Computed values

crystal & symmetry & system & functional & remark & result & measured \\
\hline
wurtzite gallium monoarsenide & - & - & r²SCAN & - & calculated width of the largest electronic gap close to EF 0.966 eV; calculated ε(lowest unoccupied) − ε(highest occupied) 0.966 eV & GaAs (phase not stated): band gap = 1.43 eV (E0 gap) \\
NaRb₅O₂Te & P4/mmm & neutral Rb vacancy (V_Rb) (12-fold site), simulation box of 36 atoms & HSE & - & calculated width of the largest electronic gap close to EF 0.855 eV; largest local spin magnetic moment μ_spin 0.503 Bohr magnetons & - \\
Ca2NbN3 & Cmc21 & neutral H interstitial, 36-atom cell & DD-r2SCANH & - & calculated width of the largest electronic gap close to EF 2.696 eV; calculated ε(lowest unoccupied) − ε(highest occupied) 1.327 eV; total spin magnetic moment of the cell 1 Bohr magnetons; largest local spin magnetic moment μ_spin 0.318 Bohr magnetons & - \\
Pb₅S₂SeTe₂ & Imm2 & - & GGA-PBEsol & - & calculated width of the largest electronic gap close to EF 0.201 eV; calculated ε(lowest unoccupied) − ε(highest occupied) 0.201 eV & - \\
VBaAsO₆ & P312 & - & DD-r2SCANH & - & calculated width of the largest electronic gap close to EF 3.726 eV; calculated ε(lowest unoccupied) − ε(highest occupied) 3.726 eV & - \\
Cd₈SSeTe₆ & Cm & - & HSE & - & calculated width of the largest electronic gap close to EF 1.113 eV; calculated ε(lowest unoccupied) − ε(highest occupied) 1.113 eV & - \\
Ag₂MgSiS₄ & I4̄2m & neutral Mg-on-Si antisite defect (Mg_Si), simulation box of 32 atoms & HSE & - & calculated width of the largest electronic gap close to EF 1.997 eV; calculated ε(lowest unoccupied) − ε(highest occupied) 0.000 eV; largest local spin magnetic moment μ_spin 0.169 Bohr magnetons & - \\
SnGe₄Se₄Te & Cm & - & r2SCAN0 & doubtful & calculated width of the largest electronic gap close to EF 1.014 eV; calculated ε(lowest unoccupied) − ε(highest occupied) 1.014 eV & - \\
NiLa₂Ba₂Te₂O₁₂ & R3̄ & neutral interstitial Ni (Niᵢ), simulation box of 38 atoms & HSE & doubtful: the moment doesn't fit the electron count, so bands are partly filled on this k-mesh & calculated width of the largest electronic gap close to EF 1.428 eV; calculated ε(lowest unoccupied) − ε(highest occupied) 0.000 eV; total spin magnetic moment of the cell 5 Bohr magnetons; largest local spin magnetic moment μ_spin 1.639 Bohr magnetons & - \\
Rb2Li2ThO4 & C2/m & Ta substituting for Th, 25% Ta & OFR2 & doubtful & calculated width of the largest electronic gap close to EF 3.220 eV; calculated ε(lowest unoccupied) − ε(highest occupied) 0.000 eV & - \\
Rb₂AsP₂ & Fmmm & Pb replacing As (Pb_As), on 1 of 6 sublattice sites & r²SCAN & doubtful: the moment doesn't fit the electron count, so bands are partly filled on this k-mesh & calculated width of the largest electronic gap close to EF 0.671 eV; calculated ε(lowest unoccupied) − ε(highest occupied) 0.000 eV & - \\
VTiO₄ & P2₁/m & Br replacing O (Br_O) (site 4 of 4), on 1 of 16 sublattice sites & MS1 & - & calculated width of the largest electronic gap close to EF 1.791 eV; calculated ε(lowest unoccupied) − ε(highest occupied) 0.429 eV & - \\
AlN & Fm-3m & Se substituting for Al, 1 in 27 & r²SCAN & - & calculated width of the largest electronic gap close to EF 3.062 eV; calculated ε(lowest unoccupied) − ε(highest occupied) 0.000 eV & undoped AlN (wurtzite, P63mc): band gap = 6.2 eV (298 K) \\
AuRb₄I₂Cl & P2/m & S replacing Cl (S_Cl), on 1 of 4 sublattice sites & revM11 & doubtful & calculated width of the largest electronic gap close to EF 6.617 eV & - \\
ZnKRbGe & Amm2 & - & HSE & - & calculated width of the largest electronic gap close to EF 0.765 eV; calculated ε(lowest unoccupied) − ε(highest occupied) 0.765 eV & - \\
iridium dinitride (IrN₂) & P2₁/c & Y replacing Ir (Y_Ir), on 1 of 12 sublattice sites & RS-DDH & - & calculated width of the largest electronic gap close to EF 0.337 eV; calculated ε(lowest unoccupied) − ε(highest occupied) 0.337 eV & - \\
Cs2NaMnH6 & P-3m1 & neutral Mn vacancy, 60-atom cell & GGA-PBEsol & - & calculated width of the largest electronic gap close to EF 0.878 eV; calculated ε(lowest unoccupied) − ε(highest occupied) 0.000 eV & - \\
Ga₆InAs₇ & I4̄m2 & - & GGA-PBEsol & - & calculated width of the largest electronic gap close to EF 0.216 eV; calculated ε(lowest unoccupied) − ε(highest occupied) 0.216 eV & - \\
lacroixite (AlNaPO₄F) & - & As replacing P (As_P), on 1 of 4 sublattice sites & r2SCAN+rVV10 & - & calculated width of the largest electronic gap close to EF 5.712 eV; calculated ε(lowest unoccupied) − ε(highest occupied) 5.712 eV & - \\
MnGeO3 & Cmcm & - & r2SCAN-L & not the ground state & calculated width of the largest electronic gap close to EF 0.713 eV; calculated ε(lowest unoccupied) − ε(highest occupied) 0.713 eV & - \\
strontium tungsten oxide (SrWO₄) & C2/c & Fe replacing W (Fe_W), on 1 of 4 sublattice sites & evGW0@r2SCAN & - & calculated width of the largest electronic gap close to EF 4.626 eV; calculated ε(lowest unoccupied) − ε(highest occupied) 4.626 eV & - \\
AgNCO & P2₁/m & - & GW (G0W0@r2SCAN) & - & calculated width of the largest electronic gap close to EF 3.862 eV; calculated ε(lowest unoccupied) − ε(highest occupied) 3.862 eV & - \\
NiC2N2S2 & C2/m & - & r²SCAN & - & calculated width of the largest electronic gap close to EF 1.341 eV; calculated ε(lowest unoccupied) − ε(highest occupied) 1.341 eV & band gap = 2.5 eV (powder, diffuse reflectance) \\
AlGaBN₃ & Cc & - & r2SCAN+rVV10 & - & calculated width of the largest electronic gap close to EF 4.441 eV; calculated ε(lowest unoccupied) − ε(highest occupied) 4.441 eV & - \\
germanium-III & - & Re at a substitutional site (Re_Ge) (site 1 of 2), on 1 of 48 sublattice sites & HSE & doubtful & calculated width of the largest electronic gap close to EF 0.456 eV; calculated ε(lowest unoccupied) − ε(highest occupied) 0.456 eV & - \\
SrClBr & P4/nmm & neutral Cl vacancy (V_Cl), simulation box of 24 atoms & HSE & - & calculated width of the largest electronic gap close to EF 3.575 eV; calculated ε(lowest unoccupied) − ε(highest occupied) 0.934 eV; total spin magnetic moment of the cell 1 Bohr magnetons; largest local spin magnetic moment μ_spin 0.024 Bohr magnetons & - \\
tribarium silicate (Ba₃SiO₅) & I4/mcm & Mo replacing Si (Mo_Si), on 1 of 4 sublattice sites & LDA & - & calculated width of the largest electronic gap close to EF 1.974 eV; calculated ε(lowest unoccupied) − ε(highest occupied) 0.061 eV & - \\
Al₃InP₂Sb₂ & P3m1 & neutral Al vacancy (V_Al) (next to 4 Sb), simulation box of 32 atoms & r²SCAN & - & calculated width of the largest electronic gap close to EF 0.272 eV & - \\
benitoite-type BaSi₄O₉ & - & Se replacing Si (Se_Si) (6-fold site), on 1 of 8 sublattice sites & M06-HF & - & calculated width of the largest electronic gap close to EF 10.15 eV; calculated ε(lowest unoccupied) − ε(highest occupied) 10.15 eV & - \\
In8Te4Se3S & P3m1 & neutral Se-on-Te antisite (site 4 of 4), 48-atom cell & HSE06+D3(BJ) & - & calculated width of the largest electronic gap close to EF 0.440 eV; calculated ε(lowest unoccupied) − ε(highest occupied) 0.440 eV & - \\
3R-silver indium oxide & - & Tl replacing In (Tl_In), on 1 of 7 sublattice sites & HSE & - & calculated width of the largest electronic gap close to EF 1.406 eV; calculated ε(lowest unoccupied) − ε(highest occupied) 1.406 eV & AgInO2 (R-3m): optical gap = 2.1 eV (from a Tauc plot, at an unstated temperature, by diffuse reflectance, on a powder) \\
Si₄CGe₃ & I4̄2m & B replacing C (B_C), on 1 of 8 sublattice sites & LDA & - & calculated width of the largest electronic gap close to EF 0.222 eV; calculated ε(lowest unoccupied) − ε(highest occupied) 0.000 eV & - \\